Computed values

crystal & space group & system & functional & remark & ΔH$_{f}$ [eV atom⁻¹] & measured \\
\hline
Ba$_{3}$Sr$_{3}$PbSnO$_{2}$ & P$\bar{4}$m2, No. 115 & - & PBE+D3 & - & -1.46 & - \\
Sr$_{2}$ZrHfO$_{6}$ & I4/m, No. 87 & - & SevenNet-0 (machine-learned potential) & - & -3.35 & - \\
WMoS4 & Pmma & sheet, 1 layer & PET-MAD-S 1.6+D3(BJ) (machine-learned potential) & - & -0.95 & - \\
TlIn & Imma & - & PBE & - & 0.02 & - \\
Cd$_{2}$ZnSeTe$_{2}$ & P3m1, No. 156 & - & r2SCAN & doubtful: it includes the strain energy of another functional's geometry & -0.61 & - \\
Bi$_{2}$ScTiO$_{6}$ & R3, No. 146 & - & SevenNet-0 (machine-learned potential) & - & -2.25 & - \\
orthorhombic dibarium silicate & - & - & PBEsol & - & -3.08 & formation enthalpy = -2287.8 kJ/mol (298 K) \\
YGaO$_{3}$ & I4/mcm, No. 140 & - & PBEsol & - & -2.74 & - \\
K2PdF4 & I4/mmm & - & PET-MAD-S 1.6 (machine-learned potential) & - & -2.33 & - \\
Ta$_{3}$Nb$_{4}$VC$_{5}$N$_{3}$ & Cm, No. 8 & - & PBEsol & - & -0.64 & - \\
hexagonal GaTe & P63/mmc & sheet, 1 layer & PET-OMat-S (machine-learned potential) & doubtful: it includes the strain energy of another functional's geometry & -0.36 & - \\
SnGe2Te2Se & P1 & - & PBEsol & - & -0.19 & - \\
Mg6P3BrCl2 & R32 & - & PET-OMAD-S+D3(BJ) (machine-learned potential) & - & -0.90 & - \\
ordered Hg$_{0.5}$Cd$_{0.5}$Te & I$\bar{4}$2d, No. 122 & - & LDA & - & -0.20 & - \\
titanium(IV) oxide-II & Pbcn, No. 60 & - & SevenNet-0 (machine-learned potential) & - & -3.07 & TiO2 (rutile, P42/mnm): formation enthalpy = -944 kJ/mol (298 K) \\
YCu & Pm$\bar{3}$m, No. 221 & - & PBEsol & - & -0.22 & formation enthalpy = -39 kJ/mol \\
LaBi$_{3}$Se$_{4}$ & Pm$\bar{3}$m, No. 221 & - & LDA & - & -0.61 & - \\
ordered Sc$_{2}$Se$_{0.5}$S$_{2.5}$ & - & 2D sheet & LDA & doubtful: it includes the strain energy of another functional's geometry & -1.87 & - \\
HfZr$_{2}$SnO$_{8}$ & P$\bar{1}$, No. 2 & - & PBEsol & - & -3.04 & - \\
SbVN$_{2}$Cl$_{2}$ & R3m, No. 160 & 2D sheet, 1 layer & PBE+D3(BJ) & - & -0.37 & - \\
Al$_{5}$GaSe$_{6}$ & - & 2D sheet & PBE & - & -0.70 & - \\
ilmenite NiTiO3 & R-3 & - & PBE & - & -2.10 & formation enthalpy = -1202.4 kJ/mol (298 K) \\
CsRb$_{3}$Cl$_{2}$Br$_{2}$ & I4/mmm, No. 139 & - & PBE+D3 & - & -2.05 & - \\
PtCo$_{2}$NiAl$_{4}$ & P4/mmm, No. 123 & - & PBE & - & -0.69 & - \\